DFT results

- AuSbSSe in R3m: MACE-MPA-0 (machine-learned potential) shear modulus (Hill average) 5.52 GPa, Young's modulus (Hill average) 15.81 GPa, elastic constant C11 36.68 GPa, elastic constant C12 27.34 GPa, elastic constant C13 38.98 GPa, elastic constant C33 123.4 GPa
- rhombohedral Ge3SiO8 in R-3: DFT (LDA) volume 8.2 Å³ per atom
- LaBiAl2O6 in R32: DFT (PBEsol) (remark: without LO-TO splitting) highest zone-center phonon 737 cm⁻¹
- Ga3PO7 in R3m: DFT (PBE) electron effective mass 0.33 electron masses
- trigonal CdZn2O3 in P3m1: PBE0@PBE calculated band gap 2.08 eV
- cubic AuTl3 in Pm-3n: optB88-vdW calculated band gap 0.00 eV
- tetragonal YInAlSb3 in I4mm: DFT (PBEsol) formation energy -0.29 eV per atom
- orthorhombic zirconium titanate (ZrTiO4) in Pmma, (001) plane strained biaxially by -1.5%: DFT (r2SCAN) energy relative to the unstrained cell 5.074 meV/atom, mean in-plane stress, positive in tension -4.195 GPa
- hexagonal Ga3N2P in P6_3mc, at 3 GPa: AM05 calculated band gap 0.00 eV
- β-nickel monohydride: DFT (PBEsol) volume 6.2 Å³ per atom
- orthorhombic SrPbMn4O6 in Cmmm: DFT (PBE) volume 14.9 Å³ per atom
- cubic BaSrHfNbO6 in F-43m: DFT (PBEsol) formation energy -3.21 eV per atom
- trigonal PbSi2CGe2 in P3m1: DFT (r2SCAN) (remark: doubtful: it includes the strain energy of another functional's geometry) formation energy 0.33 eV per atom
- monoclinic Cr3Se4, uniaxial strain ε = +0.8% along [010]: DFT (PBE) longest distance from Se to its first shell of neighbours 2.661 Å, mean transverse strain -0.225 %
- orthorhombic TiMo in Cmmm, +1.2% [100]/[010] shear strain: rSCAN density of states within about 0.2 eV of the Fermi level 1.105 states/eV per atom, mean Fermi velocity 4.674 10⁵ m/s, energy relative to the unstrained cell 0.344 meV/atom, shear stress 0.591 GPa
- 1T-platinum(IV) selenide in P-3m1, uniaxial strain ε = -1% along [0001]: rev-vdW-DF2 (remark: without LO-TO splitting) highest zone-center phonon 220 cm⁻¹
- GeSi3O8 in Cmmm, +0.5% biaxial strain in the (001) plane: DFT (PBEsol) lattice constant a 6.019 Å, lattice constant b 6.062 Å, lattice constant c 5.459 Å, density 4.749 g/cm³, mean distance to the nearest neighbour 1.782 Å, shortest distance from Ge to its first shell of neighbours 1.859 Å
- tin dibromide (SnBr2), 2D slab: DFT (PBEsol) (remark: without LO-TO splitting) highest zone-center phonon 167 cm⁻¹
- Sr2GeCrO6 in P-3m1: SevenNet-l3i5 (machine-learned potential) elastic constant C11 134.2 GPa, elastic constant C12 61.21 GPa, elastic constant C13 27.37 GPa, elastic constant C33 228.2 GPa, elastic constant C44 -46.20 GPa
- rhombohedral Mn2OSe in R-3m: PET-OMat-S (machine-learned potential) elastic constant C44 35.58 GPa
- orthorhombic lithium metagermanate (Li2GeO3) in Cmc2_1: DFT (PBE) lattice constant a 9.692 Å, lattice constant b 5.527 Å, lattice constant c 4.931 Å, density 3.382 g/cm³, mean distance to the nearest neighbour 1.826 Å, shortest distance from O to its first shell of neighbours 1.737 Å; vs expt.: a = 9.634, b = 5.481, c = 4.843 Å (diffraction, on the paper's own axes), density = 3.5 g/cm³ (single crystal, 293 K, ultrasonic velocity)
- suzukiite (BaVSi2O7): PBE+U volume 13.7 Å³ per atom
- trigonal AlGaN2 in P3m1, uniaxial strain ε = -0.5% along [1-100]: DFT (LDA) hole mass (harmonic mean over directions) 0.638 m_e, energy relative to the unstrained cell 0.264 meV/atom, uniaxial stress, positive in tension -1.581 GPa
- tetragonal In2PAs in P-4m2, uniaxial strain ε = +4.5% along [001]: RPBE (remark: without LO-TO splitting) highest zone-center phonon 269 cm⁻¹
- CrMoO6 in P4/mmm, at 5 GPa: PBE+U density of states within about 0.2 eV of the Fermi level 0.410 states/eV per atom, largest spin moment on one atom 0.000 μB
- tetragonal SrZrO2Se in P4/mmm: LDA (VWN) calculated smallest direct gap 2.182 eV
- rock-salt BaSe in Fm-3m: DFT (r2SCAN) density 4.854 g/cm³, mean distance to the nearest neighbour 3.332 Å, lattice constant a 6.664 Å, mean distance from the Se site to its 6 nearest neighbours 3.332 Å; vs expt.: density = 5.02 g/cm³ (cubic, 298 K), a = 6.633 Å (cubic)
- triclinic CdZnNbVO7 in P1, (001)-plane biaxial strain: -3%, cell clamped out of plane: CHGNet 0.3.0 (machine-learned potential) energy relative to the unstrained cell 13.30 meV/atom, mean in-plane stress, positive in tension -4.710 GPa
- Ir2NiCoAl8 in C222: DFT (PBEsol) density of states within about 0.4 eV of the Fermi level 0.481 states/eV per atom
- SnSi5Ge6 in C2, -1% biaxial strain in the (010) plane: GFN1-xTB (tight binding) hole mass (harmonic mean over directions) 0.176 m_e, energy relative to the unstrained cell 1.644 meV/atom, mean in-plane stress, positive in tension -1.117 GPa
- CaF2-type nickel disilicide, uniaxial strain ε = +1.5% along [001]: PET-MAD-S 1.6 (machine-learned potential) (remark: without LO-TO splitting) highest zone-center phonon 335 cm⁻¹
- monoclinic Ti2SiN4 in Cc: PET-OMat-S (machine-learned potential) (remark: doubtful: it relaxed to a cell whose proportions differ from the given one's by over 8%) volume 11.8 Å³ per atom